Computed values

Q: What does r2SCAN0 give for rhombohedral perovskite caesium germanium iodide?
A: The volume is 44.7 Å³/atom.
In experiments on it, the volume is 42.79 Å³/atom (293 K, diffraction).

Task: estimate the vdW-DF2 result for tetragonal LaC2 (space group I4/mmm).
Answer: volume 18.3 Å³/atom
Measurements on it find a volume of 16.95 Å³/atom (diffraction).

Task: estimate the AM05 result for dimanganese silicate olivine.
Answer: volume 11.4 Å³/atom
In the lab, it shows a volume of 11.61 Å³/atom (diffraction).

Q: What does RPBE give for pyrochlore yttrium dititanate?
A: The volume is 12.2 Å³/atom.
When Y2Ti2O7 (Fd-3m) is measured, the volume is 11.70 Å³/atom (293 K, diffraction).